DFT results

PaBaLi2F8 (I-4) by DFT-r2SCAN => net magnetization 0.08 μ_B/atom
PtBr4 (P2/c) by r2SCAN+rVV10 => hole effective mass at 15° from the c axis 1.0 m_e, hole effective mass along [010] 1.9 m_e, hole mass 15° off the bc-plane normal 2.6 m_e
CrZnAl2 (I4/mmm) by DFT-r2SCAN => CIE L* 80, a* value -1, CIELAB b* -4, chroma C* 5
Np2PbRb3O9 (P-3m1) by DFT-r2SCAN => ΔE_hull 41 meV atom⁻¹, E_coh 5.09 eV/atom, crystallographic density D_x 7.43 g/cm3, formation energy with SOC -2.476 eV/atom
ScMgHfFe (P4mm) by DFT-r2SCAN => Curie point 430 K, mean-field estimate of the ordering temperature 708 K, Curie–Weiss temperature 708 K, width of the magnon spectrum 593 meV
NbRuBa2O6 (Fm-3m) by DFT-r2SCAN => local magnetic moment on Ru 0.63 μ_B, local magnetic moment on Nb -0.05 μ_B, local magnetic moment on O 0.05 μ_B
Be13Tb (Fm-3c) by DFT-r2SCAN => bulk elastic modulus 114 GPa
La2CuTi3O10 (I-4m2) by DFT-r2SCAN => calculated band gap E_g 1.13 eV
ZnAs2 (I4122) by DFT-HSE06 => calculated smallest direct gap 1.49 eV, calculated E_g (with SOC) 1.06 eV [expt.: ZnAs2 (P21/c): band gap = 0.98 eV (300 K, exciton line in transmission plus binding energy), band gap = 1.05 eV (a direct gap, at an unstated temperature, from exciton absorption spectra)]
Cu2SrSi2 (I4/mmm) by DFT-r2SCAN => bulk elastic modulus 92 GPa
ThCeBa2O6 (P21/c) by DFT-HSE06 => calculated band gap E_g 4.09 eV
CrP (P-6m2) by DFT-r2SCAN => ⟨q_Bader⟩(Cr) 0.81 e, ⟨q_Bader⟩(P) -0.81 e
Rh4Mg3Si (I4/mmm) by DFT-r2SCAN => ⟨q_Bader⟩(Mg) 1.59 e, ⟨q_Bader⟩(Rh) -1.32 e, ⟨q_Bader⟩(Si) 0.51 e
In2Sr3Si2 (Immm) by DFT-r2SCAN => average volume per atom 30.2 Å^3/atom
BiTl2KI6 (R3) by r2SCAN+rVV10 => formation enthalpy -0.79 eV/atom
SrPdSn2 (R-3m) by DFT-r2SCAN => modulus of elasticity in shear 27.1 GPa, modulus of elasticity 70.1 GPa, Poisson's coefficient ν 0.29, crystallographic density D_x 6.73 g/cm3, hydrostatic bulk modulus 52.8 GPa, universal anisotropy 2.2
AgCu2SbSe4 (I-42m) by DFT-r2SCAN => product of resistivity and electron mean free path along the least favourable axis 637 ×10⁻¹⁶ Ω m²
C3H9Li2NO7S (P-1) by r2SCAN+rVV10 => electron effective mass 13.00 m_e
Pt2AuIn (Pmmm) by DFT-r2SCAN => closest Pt–In contact distance 2.83 Å, closest Pt–Au contact distance 2.85 Å
TiZnCs2Se4 (Fddd) by r2SCAN+rVV10 => Zn quadrupolar coupling constant C_Q (absolute value) 6.63 MHz, highest zero-field quadrupole resonance frequency of the Zn nuclei 1.99 MHz, electric field gradient V_zz at Ti -0.51 ×10²¹ V/m², Ti quadrupolar asymmetry parameter η_Q 0.14, Ti quadrupolar coupling constant C_Q (absolute value) 3.06 MHz, highest zero-field quadrupole resonance frequency of the Ti nuclei 0.656 MHz
Au2Tb5Sb (I4/mcm) by DFT-r2SCAN => closest Tb–Au contact distance 3.00 Å, closest Tb–Sb contact distance 3.25 Å
CuNi3FeLa (P-6m2) by DFT-r2SCAN => formation enthalpy -0.15 eV/atom
Pt4NiSr2Si3 (P-4m2) by DFT-r2SCAN => elastic stiffness constant C11 179 GPa, elastic stiffness constant C12 88.0 GPa, elastic stiffness constant C13 114 GPa, elastic stiffness constant C33 185 GPa, elastic stiffness constant C44 53.7 GPa, elastic stiffness constant C66 15.5 GPa
Sr2IrSn6 (Amm2) by DFT-r2SCAN => closest Ir–Sn contact distance 2.60 Å, first-neighbor distance r(Sn–Sn) 2.84 Å, closest Sr–Sn contact distance 3.43 Å